Computed values

Q: What does vdW-DF3-opt1 give for BrCN (space group P4/nmm) (external pressure of 1.5 GPa)?
A: The V/N is 19 Å³/atom.

Q: What does DFT-HSE06 give for BrINa2 (space group P4/mmm)?
A: The V/N is 31 Å³/atom.

Q: What does rVV10 give for Nb2SSeTe2 (space group P3m1) (biaxial ε_∥ = +0.5%, (0001) plane)?
A: The V/N is 25 Å³/atom.

Measurements on Ag6GeO8S (I41/amd) find a volume of 14.42 Å³/atom (diffraction).
Q: What does DFT-r2SCAN give for Ag6GeO8S (space group I4_1/amd)?
A: The V/N is 14 Å³/atom.

Task: estimate the DFT-PBEsol result for Bi2KNbO6 (space group C2/m).
Answer: V/N 15 Å³/atom

Task: estimate the PET-MAD-S 1.6 (machine-learned potential) result for Al4Au3IrTa4 (space group Amm2) (external pressure of 10 GPa).
Answer: V/N 15 Å³/atom

Task: estimate the DFT-r2SCAN result for GeIn2S4 (space group C2/m).
Answer: V/N 22 Å³/atom

Task: estimate the rev-vdW-DF2 result for PtW2Te3Se3 (space group R3).
Answer: V/N 24 Å³/atom

Q: What does DFT-r2SCAN give for KTi2NbO6 (space group C2/m)?
A: The V/N is 13 Å³/atom.

Task: estimate the PET-OMat-S (machine-learned potential) result for Al7Nb2Ni2Ta (space group Cm) (+1.5% uniaxial strain parallel to [010]).
Answer: V/N 15 Å³/atom

Task: estimate the GFN1-xTB (tight binding) result for AsB4NP2 (space group Pmm2) (remark: doubtful: it relaxed to a cell whose proportions differ from the given one's by over 8%).
Answer: V/N 14 Å³/atom

Task: estimate the DFT-HSE06 result for MgRbSb (space group P4/nmm).
Answer: V/N 34 Å³/atom

Q: What does PET-MAD-S 1.6 (machine-learned potential) give for Nb5P6Ta (space group Amm2) (biaxial ε_∥ = -1%, (100) plane)?
A: The V/N is 16 Å³/atom.

In experiments on unstrained B4Ta3 (Immm), the volume is 10.30 Å³/atom (diffraction).
Q: What does DFT-r2SCAN give for B4Ta3 (space group Immm) (+1.5% uniaxial strain parallel to [001])?
A: The V/N is 10 Å³/atom.

Q: What does r²SCAN+D3(BJ) give for Mo2Se5Te3VW (space group Pm) (external pressure of 4.5 GPa)?
A: The V/N is 21 Å³/atom.

Task: estimate the DFT-PBEsol result for C2CdFeO6 (space group R-3) (opposite spins on successive (10-10) layers).
Answer: V/N 10 Å³/atom

Experimentally, C17H15NO4 (P1) has a volume of 10.02 Å³/atom (293 K, diffraction).
Q: What does rVV10 give for C17H15NO4 (space group P1) (remark: doubtful: the cell isn't fully relaxed)?
A: The V/N is 9 Å³/atom.

Task: estimate the EAM (force field) result for W6Cu7 (space group R-3m).
Answer: V/N 14 Å³/atom

Task: estimate the DFT-r2SCAN result for monoclinic Cu2GeS3 (space group Cc).
Answer: V/N 18 Å³/atom

Experiment gives unstrained C5H5BO4 (P21/c) a volume of 9.85 Å³/atom (100 K, diffraction).
Q: What does rVV10 give for C5H5BO4 (space group P2_1/c) (biaxial ε_∥ = +2.4%, (001) plane)?
A: The V/N is 10 Å³/atom.

Q: What does SevenNet-0 (machine-learned potential) give for double perovskite AgAsCl6Cs2?
A: The V/N is 30 Å³/atom.

Q: What does DFT-PBEsol give for FePd7 (space group Fm-3m) (biaxial ε_∥ = +2.25%, (110) plane)?
A: The V/N is 15 Å³/atom.

Task: estimate the DFT-PBEsol result for BaAgNiAl5 (space group C2/m) (+0.75% uniaxial strain along [010]).
Answer: V/N 19 Å³/atom

Q: What does DFT-PBEsol give for CoAg (space group R-3m) (spins alternating (11-20) planes)?
A: The V/N is 14 Å³/atom.